First-principles data

* niobium arsenide in I4₁md: SevenNet-l3i5 (machine-learned potential) shear modulus (Hill average) 71.40 GPa, Young's modulus (Hill average) 189.0 GPa, elastic constant C11 270.0 GPa, elastic constant C12 168.8 GPa, elastic constant C13 138.7 GPa, elastic constant C33 203.4 GPa
* purple plague (AuAl₂) in Fm3̄m, lattice fixed to that of AuGa₂: PET-MAD-S 1.6 (machine-learned potential) shear modulus (Hill average) 37.08 GPa, Young's modulus (Hill average) 98.24 GPa, elastic constant C11 125.0 GPa, elastic constant C12 77.55 GPa, elastic constant C44 50.01 GPa, Poisson's ratio (Hill average) 0.325
* Hf2 O8 Si1 Sn1 in Cmm2: SevenNet-0+D3(BJ) (machine-learned potential) shear modulus (Hill average) 103.3 GPa, Young's modulus (Hill average) 268.7 GPa, Poisson's ratio (Hill average) 0.300, longitudinal speed of sound in a polycrystal 6.831 km/s, transverse speed of sound in a polycrystal 3.650 km/s, elastic Debye temperature 541.4 K
* Ge4 Si4 Ti3 Zr1 in C2: PET-MAD-S 1.6 (machine-learned potential) shear modulus (Hill average) 83.13 GPa, Young's modulus (Hill average) 200.9 GPa, Poisson's ratio (Hill average) 0.208, longitudinal speed of sound in a polycrystal 6.306 km/s, transverse speed of sound in a polycrystal 3.828 km/s, elastic Debye temperature 504.5 K
* MgZn5O6 in Cm: rigid-ion Morse (force field) shear modulus (Hill average) 37.50 GPa, Young's modulus (Hill average) 103.6 GPa
* F3 P3 Y4 in P2/m: SevenNet-0 (machine-learned potential) shear modulus (Hill average) 23.66 GPa, Young's modulus (Hill average) 63.98 GPa
* Cu in Fm-3m: GFN1-xTB (tight binding) shear modulus (Hill average) 16.70 GPa, Young's modulus (Hill average) 46.51 GPa, elastic constant C11 85.61 GPa, elastic constant C12 65.51 GPa, elastic constant C44 23.46 GPa [expt.: shear modulus = 48.3 GPa (293 K, 99.9% purity), Young's modulus = 129.8 GPa (fcc), C11 = 168.4 GPa (single crystal, 300 K), C12 = 121.4 GPa (fcc), C44 = 75.3 GPa]
* S3 Sb4 Se3 in P2/m: PET-OMAD-S+D3(BJ) (machine-learned potential) shear modulus (Hill average) 16.84 GPa, Young's modulus (Hill average) 44.92 GPa
* C1 Cr1 N1 Ti1 in P4/mmm: PET-OMat-S (machine-learned potential) (remark: not the ground state) shear modulus (Hill average) 129.8 GPa, Young's modulus (Hill average) 322.1 GPa, elastic constant C11 367.4 GPa, elastic constant C12 175.7 GPa, elastic constant C13 77.63 GPa, elastic constant C33 468.1 GPa
* BaSrHf2O6 in Fm-3m: GGA-PBEsol shear modulus (Hill average) 108.1 GPa, Young's modulus (Hill average) 269.1 GPa, elastic constant C11 362.6 GPa, elastic constant C12 82.41 GPa, elastic constant C44 90.77 GPa
* Al1 In2 Sb3 in P3m1: MACE-MPA-0 (machine-learned potential) shear modulus (Hill average) 18.78 GPa, Young's modulus (Hill average) 49.15 GPa, elastic constant C11 73.02 GPa, elastic constant C12 29.76 GPa, elastic constant C13 24.65 GPa, elastic constant C33 80.42 GPa
* Ag5 Au1 Sn2 in Pmm2: PET-OMat-S (machine-learned potential) shear modulus (Hill average) 14.37 GPa, Young's modulus (Hill average) 40.62 GPa, Poisson's ratio (Hill average) 0.413, longitudinal speed of sound in a polycrystal 3.060 km/s, transverse speed of sound in a polycrystal 1.175 km/s, elastic Debye temperature 147.6 K
* Al2 Ru1 in I4/mmm: r²SCAN shear modulus (Hill average) 136.9 GPa, Young's modulus (Hill average) 329.4 GPa, elastic constant C11 325.6 GPa, elastic constant C12 116.2 GPa, elastic constant C13 119.5 GPa, elastic constant C33 301.5 GPa
* SiSn in C2/m: PET-OMat-S (machine-learned potential) shear modulus (Hill average) 34.40 GPa, Young's modulus (Hill average) 84.95 GPa, Poisson's ratio (Hill average) 0.235, Vickers hardness (empirical estimate) 5.194 GPa, longitudinal speed of sound in a polycrystal 4.743 km/s, transverse speed of sound in a polycrystal 2.793 km/s
* Ge1 Si1 W1 in Pmc2₁: PET-OMAD-S (machine-learned potential) shear modulus (Hill average) 129.4 GPa, Young's modulus (Hill average) 317.9 GPa
* O4 Si1 Sn1 in P3̄m1: MACE-MPA-0 (machine-learned potential) shear modulus (Hill average) 14.28 GPa, Young's modulus (Hill average) 40.69 GPa, elastic constant C11 114.9 GPa, elastic constant C12 62.88 GPa, elastic constant C13 69.98 GPa, elastic constant C33 208.4 GPa
* B2 Fe1 Ni3 in Fmm2: PET-OMat-S (machine-learned potential) shear modulus (Hill average) 97.33 GPa, Young's modulus (Hill average) 257.9 GPa
* Cd3HgS4 in P-43m, on the lattice of Cd3HgSe4: GGA-PBEsol shear modulus (Hill average) 19.41 GPa, Young's modulus (Hill average) 48.41 GPa, elastic constant C11 48.48 GPa, elastic constant C12 23.60 GPa, elastic constant C44 26.16 GPa
* Cd1 Hg1 Te3 Zn1 in P3m1: PET-OMAD-S (machine-learned potential) shear modulus (Hill average) 15.35 GPa, Young's modulus (Hill average) 41.14 GPa, elastic constant C11 65.58 GPa, elastic constant C12 32.00 GPa, elastic constant C13 28.19 GPa, elastic constant C33 78.08 GPa
* Pb4 Se1 Te3 in P4/mmm: GGA-PBEsol shear modulus (Hill average) 27.42 GPa, Young's modulus (Hill average) 68.77 GPa, elastic constant C11 82.73 GPa, elastic constant C12 52.25 GPa, elastic constant C13 6.04 GPa
* Ir1 Pd1 Si2 in Pmc2₁: MACE-MPA-0 (machine-learned potential) shear modulus (Hill average) 73.83 GPa, Young's modulus (Hill average) 193.5 GPa, Poisson's ratio (Hill average) 0.310, longitudinal speed of sound in a polycrystal 5.175 km/s, transverse speed of sound in a polycrystal 2.715 km/s, elastic Debye temperature 369.0 K
* Co4 Ti1 W1 in Pmma: PET-OMat-S (machine-learned potential) shear modulus (Hill average) 116.2 GPa, Young's modulus (Hill average) 294.4 GPa, Poisson's ratio (Hill average) 0.268, longitudinal speed of sound in a polycrystal 5.850 km/s, transverse speed of sound in a polycrystal 3.296 km/s, elastic Debye temperature 475.5 K
* hexagonal tantalum diboride: PET-OMat-S (machine-learned potential) shear modulus (Hill average) 200.4 GPa, Young's modulus (Hill average) 489.3 GPa, elastic constant C11 593.9 GPa, elastic constant C12 134.1 GPa, elastic constant C13 197.3 GPa, elastic constant C33 406.7 GPa [expt.: shear modulus = 228 GPa (powder), Young's modulus = 478 GPa (ceramic, 298 K, extrapolated to zero porosity)]
* Al4 As1 N1 P2 in R3m: GFN1-xTB (tight binding) shear modulus (Hill average) 31.53 GPa, Young's modulus (Hill average) 82.45 GPa, elastic constant C11 122.2 GPa, elastic constant C12 51.63 GPa, elastic constant C13 40.43 GPa, elastic constant C33 132.5 GPa